TiRuIrAl (P4mm) was studied in DFT-r2SCAN (remark: without LO-TO splitting), where its highest phonon wavenumber at q = 0 (without LO–TO splitting) equals 413 cm^-1.

silver copper sulfide (Cmcm) ((001) biaxial strain, ε = +1.5%) was studied in DFT-PBE (remark: without LO-TO splitting), where its highest phonon wavenumber at q = 0 (without LO–TO splitting) equals 308 cm^-1.

Si3GeP4SeO (P1) was studied in MACE-MPA-0 (machine-learned potential) (remark: without LO-TO splitting), where its highest phonon wavenumber at q = 0 (without LO–TO splitting) equals 807 cm^-1.

KScO2 (R-3m) ((0001) biaxial strain, ε = -0.8%) was studied in MACE-MPA-0 (machine-learned potential) (remark: without LO-TO splitting), where its highest phonon wavenumber at q = 0 (without LO–TO splitting) equals 507 cm^-1.

Within SevenNet-0 (machine-learned potential), FeGa2Te4 (P-42m) (remark: not the ground state; without LO-TO splitting) is found to have a highest phonon wavenumber at q = 0 (without LO–TO splitting) of 214 cm^-1.

Ga2PAs (P-4m2) (biaxially strained by +1% in the (100) plane, cell otherwise fixed) was studied in DFT-r2SCAN (remark: without LO-TO splitting), where its highest phonon wavenumber at q = 0 (without LO–TO splitting) equals 359 cm^-1.

cesium hexaiodotellurate (Fm-3m) ([110]–[001] shear strain: +2.4%) was studied in DFT-PBEsol (remark: without LO-TO splitting), where its highest phonon wavenumber at q = 0 (without LO–TO splitting) equals 163 cm^-1.

Within MACE-MPA-0 (machine-learned potential), Pb2ZnSSe2 (Cm) (remark: without LO-TO splitting) is found to have a highest phonon wavenumber at q = 0 (without LO–TO splitting) of 244 cm^-1.

Within MACE-MPA-0 (machine-learned potential), Mg4CdHgAs4 (Pm) (remark: without LO-TO splitting) is found to have a highest phonon wavenumber at q = 0 (without LO–TO splitting) of 235 cm^-1.

Ge3Sn (C2/m) was studied in GFN1-xTB (tight binding) (remark: without LO-TO splitting), where its highest phonon wavenumber at q = 0 (without LO–TO splitting) equals 244 cm^-1.

Within PET-MAD-S 1.6 (machine-learned potential), SeTiO4 (Cmmm) (remark: without LO-TO splitting) is found to have a highest phonon wavenumber at q = 0 (without LO–TO splitting) of 636 cm^-1.

Within PBE+D3(BJ), lithium hydroxide (P4/nmm) (uniaxial [110] strain of -2.4%) (remark: without LO-TO splitting) is found to have a highest phonon wavenumber at q = 0 (without LO–TO splitting) of 3786 cm^-1. Experiment gives unstrained LiOH (P4/nmm) a highest zone-centre phonon of 3678 cm⁻¹ (powder, infrared absorption).

Within DFT-PBEsol, CoCu2 (Fm-3m) (remark: without LO-TO splitting) is found to have a highest phonon wavenumber at q = 0 (without LO–TO splitting) of 260 cm^-1.

TiSnS4 (P-3m1) (biaxially strained by +1.6% in the (0001) plane, cell otherwise fixed) was studied in SevenNet-0+D3(BJ) (machine-learned potential) (remark: without LO-TO splitting), where its highest phonon wavenumber at q = 0 (without LO–TO splitting) equals 325 cm^-1.

Within SevenNet-l3i5+D3(BJ) (machine-learned potential), indium(III) nitride (biaxially strained by +3% in the (10-10) plane, cell otherwise fixed) (remark: without LO-TO splitting) is found to have a highest phonon wavenumber at q = 0 (without LO–TO splitting) of 527 cm^-1. Experiment gives InN (F-43m) a highest zone-centre phonon of 457 cm⁻¹ (film, Raman scattering).

BaIn2SnO6 (P4/mmm) was studied in MACE-MPA-0 (machine-learned potential) (remark: without LO-TO splitting), where its highest phonon wavenumber at q = 0 (without LO–TO splitting) equals 642 cm^-1.

Sn3Pb3Si2 (P3m1) was studied in PET-MAD-S 1.6 (machine-learned potential) (remark: without LO-TO splitting), where its highest phonon wavenumber at q = 0 (without LO–TO splitting) equals 424 cm^-1.

Within DFT-r2SCAN, SrSn2As2 (R-3m) (remark: without LO-TO splitting) is found to have a highest phonon wavenumber at q = 0 (without LO–TO splitting) of 194 cm^-1.

Within r2SCAN+rVV10, WMoO4 (P-6m2) (uniaxial [1-100] strain of +1%) (remark: without LO-TO splitting) is found to have a highest phonon wavenumber at q = 0 (without LO–TO splitting) of 738 cm^-1.

Sr2ZrTiO6 (P4/mmm) (15 GPa) was studied in rigid-ion Morse (force field) (remark: without LO-TO splitting), where its highest phonon wavenumber at q = 0 (without LO–TO splitting) equals 1102 cm^-1.

Within DFT-PBE, tetragonal zirconium oxide ([001]–[100] shear strain: +1.5%) (remark: without LO-TO splitting) is found to have a highest phonon wavenumber at q = 0 (without LO–TO splitting) of 622 cm^-1. As measured, unstrained ZrO2 (tetragonal, P42/nmc) has a highest zone-centre phonon of 648 cm⁻¹ (powder, Raman spectroscopy).

zinc blende magnesium sulphide was studied in PBE+D3 (remark: without LO-TO splitting), where its highest phonon wavenumber at q = 0 (without LO–TO splitting) equals 337 cm^-1. Measurements on MgS (Fm-3m) find a highest zone-centre phonon of 240 cm⁻¹ (infrared spectroscopy).

Within PET-OMAD-S (machine-learned potential), TaNbVC2 (R3m) (remark: without LO-TO splitting) is found to have a highest phonon wavenumber at q = 0 (without LO–TO splitting) of 681 cm^-1.

An ultrathin sheet of Ga2STe2 was studied in MACE-MPA-0 (machine-learned potential) (remark: without LO-TO splitting), where its highest phonon wavenumber at q = 0 (without LO–TO splitting) equals 251 cm^-1.

NaCO2 (P2_1/c) (uniaxial [010] strain of -0.5%) was studied in DFT-PBEsol (remark: without LO-TO splitting), where its highest phonon wavenumber at q = 0 (without LO–TO splitting) equals 1642 cm^-1. Measurements on unstrained NaCO2 (P21/c) find a highest zone-centre phonon of 1643 cm⁻¹ (Raman microprobe).

wurtzite GaSb (P63mc) was studied in DFT-PBE (remark: without LO-TO splitting), where its highest phonon wavenumber at q = 0 (without LO–TO splitting) equals 213 cm^-1. Measurements on GaSb (F-43m) find a highest zone-centre phonon of 226 cm⁻¹ (by Raman scattering, on a bulk sample).

Ag5Pd3 (I4/mmm) was studied in PET-OMat-S (machine-learned potential) (remark: without LO-TO splitting), where its highest phonon wavenumber at q = 0 (without LO–TO splitting) equals 182 cm^-1.

TeSnO4 (Cmmm) was studied in SevenNet-0 (machine-learned potential) (remark: without LO-TO splitting), where its highest phonon wavenumber at q = 0 (without LO–TO splitting) equals 649 cm^-1.

GaBAs2 (P-4m2) was studied in optB88-vdW (remark: without LO-TO splitting), where its highest phonon wavenumber at q = 0 (without LO–TO splitting) equals 586 cm^-1.

GaAl4P5 (R3m) was studied in GFN1-xTB (tight binding) (remark: without LO-TO splitting), where its highest phonon wavenumber at q = 0 (without LO–TO splitting) equals 414 cm^-1.

Mg3Zn2CdS3Se3 (P31m) (uniaxial [0001] strain of -1.2%) was studied in DFT-PBEsol (remark: without LO-TO splitting), where its highest phonon wavenumber at q = 0 (without LO–TO splitting) equals 344 cm^-1.

Ti2CS2 (I4/mmm) was studied in rVV10 (remark: without LO-TO splitting), where its highest phonon wavenumber at q = 0 (without LO–TO splitting) equals 545 cm^-1.